| Compound | Symmetry | System | Functional | Remark | Calculated bandgap energy [eV] | experiment |
|---|---|---|---|---|---|---|
| cubic KBaHfNbO₆ | No. 216 | - | hybrid DFT (HSE06) | - | 3.8 | - |
| monoclinic Ag₂CO₃ | - | applied [100]–[010] shear of +2.4% | DFT (PBE) | - | 0.5 | unstrained Ag2CO3 (monoclinic, P21/m): band gap 2.5 eV |
| Mg3ZnSn2O8 | R-3m | - | PBE0@PBE | - | 3.9 | - |
| trigonal CdHgSTe | No. 156 | - | hybrid DFT (HSE06) | - | 0.4 | - |
| trigonal TiSi₇C₈ | No. 156 | - | DFT (LDA) | - | 0.8 | - |
| orthorhombic Hf₂GeTiO₈ | No. 21 | at the lattice parameters of Hf₂ZrTiO₈ | hybrid DFT (HSE06) | - | 4.3 | - |
| InBN2 | P3m1 | - | rSCAN | - | 1.1 | - |
| cubic Al₃GaN₄ | No. 221 | pressure: 9 GPa | DFT (PBE) | - | 2.3 | Al0.75Ga0.25N (alloy, wurtzite, P63mc): band gap 5.25 eV (film, 300 K, deep-UV photoluminescence) |
| VNbSe4 | P21/c | - | HSE06+D3(BJ) | - | 0.0 | - |
| trigonal TaWC₂ | No. 164 | - | DFT (r2SCAN) | - | 0.0 | - |
| monoclinic LuSbAs | No. 5 | +3% [010] uniaxial strain, lateral dimensions fixed | DFT (PBEsol) | - | 0.0 | - |
| rutile-type ZrO₂ | No. 136 | biaxial ε_∥ = +3.6%, (001) plane | DFT (LDA) | - | 3.4 | unstrained ZrO2 (phase not stated): band gap 5.8 eV |
| cubic Pb₂SnTiO₆ | No. 225 | - | PBE0 | doubtful: the step to a band edge, which was taken from another method's bands, may not hold here | 4.8 | - |
| tetragonal Al₂PAs | No. 115 | - | PBE+D3(BJ)+SOC | - | 1.2 | - |
| orthorhombic ZnS₂O₅ | No. 60 | - | DFT (PBE) | - | 3.5 | - |
| monoclinic ZrTiV₂Co₄Si₄ | No. 6 | biaxial ε_∥ = -1%, (001) plane | DFT (PBEsol) | - | 0.0 | - |
| trigonal YAlN₂ | No. 156 | - | GW (G₀W₀@PBEsol) | - | 2.7 | - |
| orthorhombic Zn₃SeTe₂ | No. 21 | - | r²SCANh | - | 2.2 | - |
| 4H-SiC | No. 186 | - | hybrid DFT (HSE06) | - | 3.2 | band gap 3.26 eV (4H, indirect) |
| orthorhombic NiCo₂B | No. 62 | biaxial ε_∥ = +0.75%, (001) plane | optB88-vdW | - | 0.0 | - |
| Sc2PCl | Fmmm | - | rSCAN | - | 0.0 | - |
| NaCl-type NaH | - | biaxial ε_∥ = -1%, (001) plane | DFT (r2SCAN) | - | 4.4 | - |
| hexagonal PtSSe | No. 187 | - | HSE03 | - | 0.0 | - |
| orthorhombic MgCuZn | No. 74 | uniaxial [100] strain of +3% | DFT (PBEsol) | - | 0.0 | - |
| rhombohedral Be₂Zn₃S₄Se | No. 160 | - | HSEsol | - | 3.2 | - |
| monoclinic Pt₃Pd₂Ni₃Si₄ | No. 6 | +1.5% [001] uniaxial strain, lateral dimensions fixed | DFT (PBE) | - | 0.0 | - |
| InAlAsSb | Pmm2 | +2.4% biaxial strain in the (001) plane | SCAN | - | 0.2 | - |
| Rb2Se3 | Cmc21 | - | DFT (PBEsol) | - | 0.6 | - |
| monoclinic GaAlN₂ | No. 8 | (100) biaxial strain, ε_∥ = +2%, ε_⊥ = 0 | PBE0@PBE | - | 4.6 | - |
| rock-salt SrTe | Fm-3m | - | HSE06@PBE | - | 2.4 | smallest direct gap 3.6 eV (optical spectroscopy) |
| monoclinic SnCdZn₂O₄ | No. 6 | - | HSE06@PBE | - | 1.8 | - |
| orthorhombic PbTaO₃Se | No. 38 | at the lattice parameters of PbRuO₃Se | DFT (PBEsol) | - | 0.0 | - |